Calculated properties

orthorhombic In2Al3As3Sb2 (Imm2), Sn replacing Sb (next to 4 Al), 1 in 10
functional: PBEsol
substitution energy: 1.2 eV

CdAl2S3Se (P1)
functional: r²SCANh
calculated largest gap near EF: 3.671 eV
calculated energy gap between occupied and unoccupied states: 3.671 eV

trigonal Ga11GeSe6S6 (P3), middle pair
functional: GW (G₀W₀@r²SCAN)
calculated largest gap near EF: 1.831 eV
calculated energy gap between occupied and unoccupied states: 1.831 eV

MgTiCuIn, (110) film, about 11 Å thick, with Ga for the outermost In
functional: HSEsol
magnetic moment: 0.3 μB per atom

tetragonal Lu-Fe-Al compound LuFe4Al8 (I4/mmm)
functional: PBEsol
a-axis length: 8.566 Å
unit-cell edge length c: 4.957 Å
measured: a = 8.726, c = 5.044 Å (diffraction)

tetragonal Ta-Nb compound TaNb2 (I4/mmm)
functional: LDA
calculated band gap: 0.0 eV

rhombohedral scandium hafnium nitride (ScHfN2) (R-3m), (11-20) surface plane, 6.3 Å film
functional: PET-OMat-S (machine-learned potential)
surface formation energy: 2.5 J/m^2

monoclinic yttrium hafnium oxide (Y2HfO5) (C2/c)
functional: DD-PBE0
calculated largest gap near EF: 7.012 eV
calculated energy gap between occupied and unoccupied states: 7.012 eV